Simulation summary

Task: estimate the PBEsol result for Ba2ZrTiO6 in Pmm2 (at 4 GPa).
Answer: calculated E_gap 2.34 eV
Measurements on Ba2ZrTiO6 (alloy, Pm-3m) at ambient pressure find a band gap of 3.3 eV (diffuse reflectance).

Task: estimate the PBEsol result for cubic MgNiCr4O8 in F-43m ((111) biaxial strain, ε = +3.6%).
Answer: calculated E_gap 0.00 eV

Task: estimate the PBE result for polar orthorhombic hafnia in Pca2_1 (+3% (001) biaxial strain, out-of-plane dimension fixed).
Answer: E_strain 25.47 meV/atom and average in-plane normal stress (+ tensile, − compressive) 9.563 GPa

Task: estimate the PBE result for Nb2Mo3Co2Si in Ibam.
Answer: maximum local spin moment 0.000 Bohr magnetons

Q: What does HSEsol give for trigonal WMoSTe3 in P3m1 (+1% [11-20] uniaxial strain)?
A: The calculated Eg^dir is 1.176 eV.

Task: estimate the PBE+D3(BJ) result for rhombohedral ScNbPS2 in R3m.
Answer: unit cell dimension a 3.503 angstrom, c-axis length 26.21 angstrom, mass density 4.165 g/cm^3, mean nearest-neighbor separation 2.484 angstrom, minimum first-shell coordination distance d_min of P 2.524 angstrom and first-shell P bond distance (max.) 2.654 angstrom

Q: What does PBEsol give for trigonal TaMo2N3 in P-3m1?
A: The electronic density of states near the Fermi level (within about 0.4 eV) is 0.416 states/eV per atom.

Task: estimate the r2SCAN result for tetragonal LaIrGe in I4_1md (same cell size and shape as LaAlGe).
Answer: mean nearest-neighbor separation 2.732 angstrom and mean Ir-site bond distance (CN = 3) 2.494 angstrom

Q: What does PBEsol give for orthorhombic CdZnSn4O10 in Amm2?
A: The formation enthalpy is -1.58 eV per atom.

Task: estimate the LDA result for rhombohedral Li2NbAsO6 in R3.
Answer: formation enthalpy -2.33 eV per atom

Q: What does PBE give for Co2PdNi2 in R-3m (+2% biaxial strain in the (0001) plane, other dimensions held)?
A: The electronic density of states near the Fermi level (within about 0.2 eV) is 1.290 states/eV per atom, the spin polarization near the Fermi level is -75.44 % and the maximum local spin moment is 1.821 Bohr magnetons.

Task: estimate the PBE+D3(BJ) result for rock-salt lithium chloride in Fm-3m ((001) biaxial strain, ε = +1%) (remark: without LO-TO splitting).
Answer: ω_max(Γ) 244 1/cm
When LiCl (Fm-3m) is measured, the highest zone-centre phonon is 201 cm⁻¹ (film, far-infrared transmission).